Task: estimate the HSE result for Mn2Fe3Al3 in Immm, #71 (remark: doubtful: it includes the strain energy of another functional's geometry).
Answer: E_f 0.7 eV atom⁻¹

Q: What does GGA-PBEsol give for MnFe2Ni3 (101) in P4/mmm, #123 (thickness t = 7.2 Å) (remark: doubtful)?
A: The near-Fermi-level density of states (DOS, window half-width ≈ 0.2 eV) is 1.018 states/eV per atom, the spin polarisation of the electronic states near the Fermi level is -23.98 % and the maximum local spin moment is 3.046 μB.

When ZrSi2 (Cmcm) is measured, the volume is 16.79 Å³/atom (diffraction).
Q: What does HSE give for ZrSi2 in P21/m?
A: The average volume per atom is 17 A^3/atom.

Task: estimate the DFT-LDA result for CsBiN in C2/m (remark: doubtful: it includes the strain energy of another functional's geometry).
Answer: E_f -0.3 eV atom⁻¹

Task: estimate the EV93 result for a neutral U-site vacancy in CsUAgSe3 in Cmcm, #63 (36 atoms/cell).
Answer: near-Fermi-level density of states (DOS, window half-width ≈ 0.4 eV) 0.363 states/eV per atom, spin polarisation of the electronic states near the Fermi level 93.23 %, M_tot per cell 6.014 μB and maximum local spin moment 1.781 μB

Task: estimate the optB88-vdW result for a (11-20) film of BaSrCuGe (about 9 Å thick (on the ordered crystal's own axes)).
Answer: near-Fermi-level density of states (DOS, window half-width ≈ 0.2 eV) 0.733 states/eV per atom

Q: What does r²SCAN give for BaSrZr2As4O16 in C2/m, #12 (remark: doubtful)?
A: The average electron effective mass is 0.98 m_0.

Task: estimate the PET-OMat-S (machine-learned potential) result for a Hf-for-Sc substitution in Sc2Pt5Ge in Pbam, #55 (1 out of 8).
Answer: ΔE_sub 0.5 eV

Q: What does SevenNet-0 (machine-learned potential) give for HfWPd2Si2 in Pmn21, #31?
A: The E_f is -0.7 eV atom⁻¹.

Q: What does PET-OMat-S (machine-learned potential) give for Ta4Pt4Al3In in P-43m?
A: The E_f is -0.6 eV atom⁻¹.

Q: What does MACE-MPA-0 (machine-learned potential) give for Li2SrSe2 in P-3m1, #164?
A: The minimum optical phonon frequency ω_min at the Γ point (imaginary modes negative) is 96.19 1/cm.

Q: What does HSE give for YScPd2 in P4/mmm, #123 (remark: doubtful: it includes the strain energy of another functional's geometry)?
A: The E_f is -1.0 eV atom⁻¹.

Task: estimate the DFT-LDA result for a P-for-Mg substitution (site 1 of 2) in beta-MgMoO4 (with 25% phosphorus).
Answer: M_tot per cell 1 μB

Q: What does HSE give for ZrPdSn (11-20) in P63/mmc, #194 (thickness t = 9.3 Å)?
A: The theoretical energy gap is 0.0 eV.

Q: What does GGA-PBEsol give for Mn substituting for Fe in FeAl6 in Cmcm (1 in 4)?
A: The near-Fermi-level density of states (DOS, window half-width ≈ 0.4 eV) is 0.323 states/eV per atom.

Task: estimate the HSE result for a neutral Se-on-W antisite (site 3 of 3) in W2SeTe3 in P-6m2 (48-atom cell, from the pure elements) (remark: doubtful: it includes the strain energy of another functional's geometry).
Answer: energy of formation 3.0 eV

Q: What does PET-OMat-S (machine-learned potential) give for Ba2SrCaS4 in Cmmm, #65?
A: The average volume per atom is 30 A^3/atom.

Task: estimate the r²SCAN result for a neutral Si-site vacancy in Ti5GaSi2 in I4/mcm, #140 (32 atoms/cell).
Answer: average outward breathing displacement of the defect's nearest neighbours 0.012 angstrom and largest host-atom relaxation distance 0.196 angstrom

Q: What does HSE12s give for an Ag-for-Rh substitution (next to 12 Rh) in Rh7Co in Fm-3m, #225 (1 out of 28) (remark: not the ground state)?
A: The near-Fermi-level density of states (DOS, window half-width ≈ 0.4 eV) is 0.515 states/eV per atom, the spin polarisation of the electronic states near the Fermi level is -68.93 % and the maximum local spin moment is 2.515 μB.

Task: estimate the AM05 result for a neutral Te vacancy in RbSbTe2 in R-3m (28-atom cell, from the pure elements) (remark: doubtful: it includes the strain energy of another functional's geometry).
Answer: energy of formation 1.9 eV

Q: What does r2SCAN+SOC give for NbMnFeAl (110) in F-43m, #216 (thickness t = 4.2 Å)?
A: The net magnetic moment μ is 0.8 μB per atom.

Q: What does PBEsol+DMFT give for VMo4Si10 in I4/mmm, #139?
A: The long-time d-shell moment in the paramagnet (maximum over sites) is 0.184 μB and the largest instantaneous d-electron local moment is 1.816 μB.

Q: What does HSEsol give for Hg2Zn2SeTe3 (11-20) in P3m1, #156 (thickness t = 10.9 Å)?
A: The electron affinity is 4.2 eV.

Task: estimate the GGA-PBEsol result for an Ag-for-Ti substitution (site 1 of 2) in Ni3Ti-type TiPt3 (1 out of 8).
Answer: near-Fermi-level density of states (DOS, window half-width ≈ 0.4 eV) 0.574 states/eV per atom

Task: estimate the TM result for a neutral Li interstitial in NbSn2S6 in R-3 (36-atom cell).
Answer: near-Fermi-level density of states (DOS, window half-width ≈ 0.4 eV) 0.247 states/eV per atom

Q: What does HSE give for the (100) surface of Cu2SnTe3 in Imm2 (8.6 Å film) (remark: doubtful: it includes the strain energy of another functional's geometry)?
A: The γ_surf is 0.4 J m-2.

Task: estimate the vdW-DF3-opt1 result for the (001) surface of Ni2AlP in P21/c (7.8 Å film).
Answer: near-Fermi-level density of states (DOS, window half-width ≈ 0.2 eV) 0.590 states/eV per atom

Q: What does DFT-LDA give for a neutral Se-on-S antisite in Pb7S2Se2Te3 in C2/m, #12 (42 atoms per supercell, pure elements as reference) (remark: doubtful: it includes the strain energy of another functional's geometry)?
A: The energy of formation is 0.0 eV.

Q: What does LDA+U give for Re substituting for Y in YVO4 in I41/amd (1 in 8)?
A: The M_tot per cell is 4 μB and the maximum local spin moment is 1.957 μB.

Task: estimate the BEEF-vdW result for a S-for-As substitution in Ga6P4AsSb in Pm, #6 (1 out of 4).
Answer: theoretical largest spacing between adjacent energy levels near the Fermi level 0.456 eV and theoretical gap between the highest occupied and lowest unoccupied levels 0.000 eV

Q: What does r²SCAN give for a neutral Cl-site vacancy in CsInVCl6 in P312, #149 (27 atoms/cell) (remark: not the ground state)?
A: The average outward breathing displacement of the defect's nearest neighbours is -0.170 angstrom and the largest host-atom relaxation distance is 0.764 angstrom.

Task: estimate the MACE-MPA-0 (machine-learned potential) result for Hf2Nb2Ta3TiC8 in P1.
Answer: isotropic aggregate VS 4.379 km/s and θD from elastic constants 641.3 K